## FeZr<sub>32</sub>Te<sub>31</sub> (Cm, No. 8)
r2SCAN results
density: 7.29 g cm⁻³
energy relative to competing phases: 65 meV/atom
atomization energy per atom: 4.97 eV per atom
electronic density of states at the Fermi level N(E<sub>F</sub>): 0.36 per eV per atom

## Bi<sub>7</sub>Zn<sub>16</sub>GaV<sub>8</sub>O<sub>48</sub> (P1, No. 1)
r2SCAN results
net magnetization: 0.00 μB per atom

## Sc<sub>5</sub>As<sub>4</sub>Te (Immm, No. 71)
r2SCAN results
shear modulus G: 59 GPa
Young's modulus: 143 GPa

## Y3MgIn (Cmcm)
r2SCAN results
shear modulus G: 31 GPa
Young's modulus: 77 GPa

## Sr2AgIn3 (Cm)
r2SCAN results
shear modulus G: 24 GPa
Young's modulus: 61 GPa

## Sc<sub>4</sub>Pt<sub>3</sub>Cu (Pm, No. 6)
r2SCAN results
B<sub>0</sub>: 119 GPa

## NdScSb (I4/mmm, No. 139)
r2SCAN results
mean atomic volume: 27.6 Å³ per atom

## Cs<sub>2</sub>Zn<sub>3</sub>SnP<sub>4</sub>(120) (Ibam, No. 72), against: CdTe
band alignment (HSE06, as a correction to r2SCAN+rVV10) results
ΔE<sub>c</sub> relative to CdTe (HSE06): 0.89 eV
HSE06 hole injection barrier from CdTe: -1.51 eV
HSE06 min(CBO, VBO) vs. CdTe: -1.51 eV

## Ti<sub>3</sub>ZnC<sub>2</sub> MAX phase
r2SCAN results
B<sub>0</sub>: 155 GPa

## U2Ir3Al (R-3m)
r2SCAN results
maximum local magnetic moment: 1.54 μ_B
spontaneous magnetization: 0.39 T
magnitude of the spin polarisation of the Fermi-level density of states: 67 %
E(lowest non-FM order) − E(FM): 23 meV per magnetic atom

## Ti<sub>2</sub>NbMo<sub>2</sub>(110) (I4/mmm, No. 139)
the study of adsorption in HSE06 (starting from r2SCAN's structures) results
HSE06 ΔE<sub>ads</sub>(O): -2.672 eV

## Sr11CdV24O72 (Pm)
r2SCAN results
net magnetization: 0.00 μB per atom

## Y<sub>2</sub>O<sub>3</sub> (R-3, No. 148)
r2SCAN results
E<sub>form</sub>: -3.84 eV per atom
experiment: Y2O3 (C-type, Ia-3): formation enthalpy -1905 kJ/mol

## Dy3Cu6Sn5 (Immm), (130) surface
r2SCAN+rVV10 results
surface energy σ: 1.22 J m⁻²

## Li<sub>2</sub>CoW<sub>2</sub>O<sub>8</sub> (P-1, No. 2)
r2SCAN+U results
formation energy of a surface O vacancy: 4.51 eV

## Mg<sub>3</sub>ZnSe<sub>4</sub> (P-43m, No. 215)
G0W0 with spin-orbit coupling results
calculated E<sub>gap</sub>: 3.93 eV

## GaO(121) (Imm2, No. 44)
r2SCAN results
surface energy σ: 1.14 J m⁻²

## Fe4Pd (Fmmm), (010) surface
r2SCAN results
surface energy σ: 2.00 J m⁻²

## CaPbTeO<sub>6</sub> (P312, No. 149)
r2SCAN+rVV10 results
density: 6.28 g cm⁻³
energy relative to competing phases: 7 meV/atom
atomization energy per atom: 4.46 eV per atom

## Na<sub>2</sub>CuAl<sub>7</sub> (P4mm, No. 99)
r2SCAN+rVV10 results
calculated E<sub>gap</sub>: 0.00 eV

## Ca<sub>6</sub>Ag<sub>2</sub>Al (Immm, No. 71)
r2SCAN results
shear modulus G: 15 GPa
Young's modulus: 38 GPa

## HfTe<sub>5</sub> (Cmcm, No. 63)
vdW-DF3-opt2 results
calculated E<sub>gap</sub>: 0.00 eV
experiment: band gap 0.03 eV (single crystal, 185 K, ARPES)

## VCr<sub>11</sub>Si<sub>24</sub> (F222, No. 22)
r2SCANh results
maximum local magnetic moment: 0.44 μ_B
spontaneous magnetization: 0.00 T
E(lowest non-FM order) − E(FM): -2 meV per magnetic atom

## Mn<sub>8</sub>FeNi<sub>9</sub>Al<sub>18</sub>(010) (C2/m, No. 12)
r2SCAN results
surface energy σ: 1.75 J m⁻²